PET-OMat-S (machine-learned potential) predicts that rhombohedral LaLiSTe in R-3m has a volume of 28 Å^3/atom.

PBEsol gives orthorhombic CaO₃ in Aea2 (+0.5% biaxial strain parallel to (001)) a static dielectric constant κ of 10.

PBEsol+U gives orthorhombic Cu₂MnZrTe₄ in Fmm2 a total magnetic moment per atom of 0.0 μB/atom.

PBEsol gives orthorhombic BaSrMg₂SeS₃ in Pmm2 an average high-frequency dielectric constant of 5.335 and an orientationally averaged refractive index in the long-wavelength limit of 2.310.

PBEsol predicts that Cr2InB2 in Cmmm (+1.5% uniaxial strain along [010]) has a density of states N(E) averaged over approximately EF ± 0.2 eV of 0.709 states/eV per atom, an energy difference ΔE with respect to the unstrained lattice of 1.350 meV/atom and a uniaxial stress σ (positive in tension) of 2.667 GPa.

PBEsol gives Y2ZrScP2 in Immm (-1.6% biaxial strain in the (001) plane) (remark: without LO-TO splitting) a highest-frequency Γ mode without LO–TO splitting of 290 cm^-1.

PBEsol+DMFT gives trigonal Ba₃FeBi₂O₉ in P-3m1 (P = 6 GPa) a largest lasting magnetic moment of any d shell in the paramagnetic regime of 4.407 μB and a largest unscreened (instantaneous) d-shell local moment of 4.477 μB.

HISS predicts that trigonal In₆P₃AsSb₂ in P3m1 has a calculated Eg of 0.2 eV.

HISS gives orthorhombic Co₄CuAgAl₂ in Cmmm (+1.5% biaxial strain parallel to (001)) (remark: doubtful: the run may have ended in a false, metastable or unconverged electronic or spin state) a density of states N(E) averaged over approximately EF ± 0.2 eV of 0.279 states/eV per atom, a spin polarisation near the Fermi level of -6.39 %, a maximum local spin moment of 1.877 μB, an energy difference ΔE with respect to the unstrained lattice of 161.1 meV/atom and a direction-averaged in-plane stress σip (positive for tension) of 1.040 GPa.

AM05 gives monoclinic ordered TiSi₀.₂₅Ge₀.₇₅ in Cm a calculated Eg of 0.0 eV.

EAM (force field) predicts that orthorhombic TiFe₂Co₂Au in Imm2 ((001)-plane biaxial strain: +2%, cell clamped out of plane) (remark: without LO-TO splitting) has a highest-frequency Γ mode without LO–TO splitting of 385 cm^-1.

PBEsol predicts that rhombohedral La₃FeBi in R3m (-2% biaxial strain parallel to (0001)) has a density of states N(E) averaged over approximately EF ± 0.2 eV of 0.858 states/eV per atom, an energy difference ΔE with respect to the unstrained lattice of 8.454 meV/atom and a direction-averaged in-plane stress σip (positive for tension) of -2.458 GPa.

As measured, unstrained Rb2MgF4 (K2NiF4 type, I4/mmm) has a = 4.055, c = 13.79 Å. HSE06 gives K2NiF4-type Rb2MgF4 in I4/mmm (+1% uniaxial strain along [100]) a cell parameter along the c axis of 13.87 angstrom, a ρ_calc of 3.869 g/cm3, a nearest-neighbor distance averaged over all atoms of 2.265 angstrom, a minimum first-shell distance around Mg of 1.994 angstrom, a distance from Mg to its farthest first-shell neighbor of 2.062 angstrom and an average strain perpendicular to the loading direction of -0.260 %.

r²SCAN gives tetragonal Zr₂Ti₂GeSi in P4mm (+2% biaxial strain parallel to (001)) a volume of 18 Å^3/atom.

MACE-MPA-0 (machine-learned potential) gives trigonal PdNi₂InSb in P3m1 a bulk elastic modulus of 111 GPa.

LDA predicts that tetragonal ordered Zr₂Sn₀.₂₅Ge₀.₇₅ in I4mm (remark: doubtful: it includes the strain energy of another functional's geometry) has a formation enthalpy of -0.7 eV atom⁻¹.

In experiments on unstrained CaTe (Fm-3m), the volume is 31.93 Å³/atom (diffraction). MACE-MPA-0+D3(BJ) (machine-learned potential) predicts that NaCl-type calcium telluride (+4.5% biaxial strain parallel to (110)) has a volume of 33 Å^3/atom.

PBEsol predicts that orthorhombic niobium in Fddd has a min. optical phonon freq. at Γ (imag. as negative) of 19.66 cm^-1.

r²SCAN+SOC predicts that Ba2CaAu in P4/mmm has a volume of 43 Å^3/atom.

r²SCAN+D3(BJ) predicts that In4Se3S in R3m (+0.5% uniaxial strain along [11-20]) has a calculated direct gap Eg,dir of 0.882 eV.

HSE06 gives hexagonal hafnium diphosphide in P6/mmm a volume of 16 Å^3/atom.

r²SCAN+SOC predicts that orthorhombic Ba₂Cu₃Ga in Pmm2 has a volume of 25 Å^3/atom.

In the lab, unstrained SrY2O4 (Pnma) shows a band gap of 6.1 eV (vacuum-ultraviolet reflectance). HSE06 gives cubic strontium yttrium oxide in Fd-3m (cell parameters taken from SrIn₂O₄) a calculated Eg of 5.7 eV.

r²SCAN+D3(BJ) predicts that trigonal Cs₆OPo₂ in P-3m1 has a min. optical phonon freq. at Γ (imag. as negative) of 26.61 cm^-1, an average high-frequency dielectric constant of 4.352 and an orientationally averaged refractive index in the long-wavelength limit of 2.086.

When KBe2BO3F2 (R32) is measured, the optical gap is 8.45 eV (UV absorption edge). HSE06 predicts that rhombohedral KBe₂BO₃F₂ in R32 has a calculated Eg of 8.1 eV.

GLLB-SC gives BaCaS2 in R-3m a calculated direct gap Eg,dir of 4.707 eV.

As measured, unstrained BiFeO3 (rhombohedrally distorted perovskite, R3c) has an ordered moment of 4.11 μB (single crystal, for Fe). DSH predicts that rhombohedral bismuth ferrite in R3c (+1% biaxial strain parallel to (10-10)) has a calculated direct gap Eg,dir of 4.504 eV and a maximum local spin moment of 4.336 μB.

MACE-MPA-0 (machine-learned potential) gives trigonal BGaAlP₃ in P3m1 a volume of 18 Å^3/atom.

r²SCAN+D3(BJ) gives InSbSe3 in Cmc21 (-3% uniaxial strain along [100]) a distance from Se to its farthest first-shell neighbor of 3.123 angstrom and an average strain perpendicular to the loading direction of 1.240 %.

SCAN gives tetragonal SrMgSb in I4/mmm a volume of 30 Å^3/atom.

When SnO2 (rutile, P42/mnm) is measured, the highest zone-centre phonon is 777 cm⁻¹ (single crystal, B2g mode). HISS predicts that cubic tin dioxide in Pa-3 (remark: without LO-TO splitting) has a highest-frequency Γ mode without LO–TO splitting of 704 cm^-1.

PBEsol predicts that tetragonal Au₂ZnGeSe₄ in I-42m has a formation enthalpy of -0.2 eV atom⁻¹.